DFT results

At the linear response in r2SCAN level, N2 Ti3 [R-3c] shows an electron-phonon coupling constant λ of 0.37.

At the r²SCAN level, the (131) face of B33 HfPt [Cmcm] shows a vacuum work function of 3.81 eV.

At the PBEsol level, the (110) surface of HfAu [P4/nmm] shows a vacuum work function of 4.47 eV.

According to Boltzmann equation in r2SCAN, MgZnTeSe [Pca21] (temperature: 300) has an orientation-averaged phonon thermal conductivity at 300 K from r²SCAN Boltzmann transport calculations of 8.67 W/(m K), a lattice thermal conductivity along the least conductive direction at 300 K (BTE, r2SCAN) of 7.69 W/(m K), a max/min LTC anisotropy at 300 K (DFT-r2SCAN + BTE) of 1.30, a mean relative phonon linewidth at 300 K (BTE, r2SCAN) of 0.87 % and a coherence fraction κC/(κP + κC) at 300 K from r2SCAN BTE calculations of 1.21 %.

According to r²SCAN, Mg4 Se1 Te3 [P-4m2] has an ε_inf of 4.83.

At the r²SCAN level, Se2 Yb1 [I4/mcm] shows a mean atomic volume of 23.4 A^3/atom.

According to r²SCAN, the (100) face of Nb11 W5 [Pm-3m] has a surface energy σ of 3.02 J m⁻².

At the HSE06 level, Ca1 O3 Sn2 [Pnma] shows a theoretical electronic band gap of 1.61 eV.

At the HSE06+D3 level, Cd1 S4 Zn3 [I-42m] shows a heat of formation of -0.90 eV per atom.

At the r²SCAN level, In1 Mg2 N4 Sb1 [Pc] shows a ρ_calc of 5.07 g/cm³, an energy relative to the most stable decomposition products of 8 meV per atom and an E_coh per atom of 3.88 eV per atom.

At the r²SCAN level, B1 In1 Ti3 [Pm-3m] shows a theoretical electronic band gap of 0.00 eV.

At the r2SCAN+rVV10 level, the (102) face of In2 Mg1 Sr1 [Pnma] shows a surface energy σ of 0.79 J m⁻².

According to Boltzmann equation in PET-MAD, on a structure that the potential relaxed and DFT didn't, with Mg's mass set to 72.6, MgSc2Te4 [C2/m] (temperature: 300, mass of: Mg, mass: 72.6) has a coherence fraction κC/κL at 300 K (MLIP, BTE, one element's mass changed) of 8.83 %, a 4ph share of the total scattering rate of heat-carrying phonons at 300 K (phonon BTE with an ML potential, mass substitution on one element) of 9.7 %, a κ-weighted median phonon MFP at 300 K with mass substitution on one element (Boltzmann transport, ML force field) of 13.8 nm, an a-axis phonon thermal conductivity κph at T = 300 K (Boltzmann transport, machine-learned force field, one element's mass artificially changed) of 0.97 W/(m K), a lattice thermal conductivity along the b axis at 300 K from the Boltzmann transport equation using a machine-learning potential with the atomic mass of one element changed of 2.03 W/(m K) and a lattice thermal conductivity along the c axis at 300 K (BTE, machine-learning potential) with the atomic mass of one element changed of 1.67 W/(m K).

At the HSE06, on the structure from r2SCAN+U level, Ca2NiWO6 [P21/c] shows a HSE06 electronic dielectric constant of 4.40.

Measurements on Fe1 O3 Ti1 (ilmenite, R-3) find a refractive index of 2.7 (at 589 nm, in the basal plane). At the r2SCAN+U level, Fe1 O3 Ti1 [P-1] (gap: own, wavelength: 589, thickness: 500) shows a theoretical energy of the absorption threshold above the fundamental gap of 0.07 eV, a theoretical Kane energy EP of the lowest direct interband transition of 0.05 eV, an optical constant n at 589 nm of 2.88 and a birefringence Δn at 589 nm of 0.160.

Experiment gives Na1 S2 Y1 (R-3m) a volume of 22.49 Å³/atom (302 K, diffraction). According to r2SCAN+rVV10, Na1 S2 Y1 [R-3m] has a mean atomic volume of 22.3 A^3/atom.